Calculated properties

MACE-MPA-0 (machine-learned potential) gives TiNi6As (P4/mmm) an atomic volume of 11.7 Å³/atom.

DFT-PBEsol gives IrCo2Ni2Si10 (R3m, no. 160) an atomic volume of 13.2 Å³/atom.

vdW-DF2 gives SrPdBi2O6 (R3, no. 146) (remark: doubtful) an orientationally averaged effective hole mass (harmonic average) of 6.929 m₀.

DFT-HSE06 gives Mn4FePtNi4 (P4mm, no. 99) (biaxially strained by +0.8% in the (001) plane) a calculated band gap of 0.00 eV.

DFT-PBEsol predicts that palmierite-type Ba3V2O8 (-0.5% axial strain in the [1-100] direction) has a calculated direct gap Eg,dir of 3.891 eV. Experiment gives unstrained Ba3V2O8 (R-3m) a band gap of 3.8 eV (powder, diffuse reflectance).

DFT-HSE06 gives ZrCu2Sb (P63/mmc, no. 194) a ΔEf of -0.22 eV/atom.

HISS predicts that Nb3Ti2Mo2 (R-3m) has an atomic volume of 16.7 Å³/atom.

DFT-r2SCAN gives Ge4S2SeTe (R3m, no. 160) (30% unlike-species pairs, R3m ordering) an energy relative to the R3m ordering with 20% unlike pairs of -0.374 meV/atom.

HSE06+D3(BJ) gives InSbSSe2 (P3m1) (-0.5% uniaxial strain along [11-20]) a photon energy at which the absorption coefficient reaches 10 μm⁻¹ of 1.930 eV, a reflectance at 589 nm of 45.51 %, an index of refraction at 589 nm of 4.964, an extinction coefficient κ (λ = 589 nm) of 0.931, an index of refraction at 193 nm of 1.048 and an extinction coefficient κ (λ = 193 nm) of 1.925.

SevenNet-0 (machine-learned potential) gives Ba2SrY3Ag3Sn3 (Imm2, no. 44) an atomic volume of 30.2 Å³/atom.

PBEsol+DMFT predicts that Zr4NiGaN2 (P-6m2) (+1.5% biaxial strain in the (0001) plane, other dimensions held) has a long-time d-shell moment in the paramagnet (maximum over sites) of 0.069 μB, a largest equal-time local magnetic moment of any d shell of 1.033 μB and a quasiparticle mass renormalisation of 1.048.

r2SCAN+rVV10 gives monoclinic CaGe2O5 (biaxially strained by +2.4% in the (100) plane) a calculated band gap of 2.86 eV.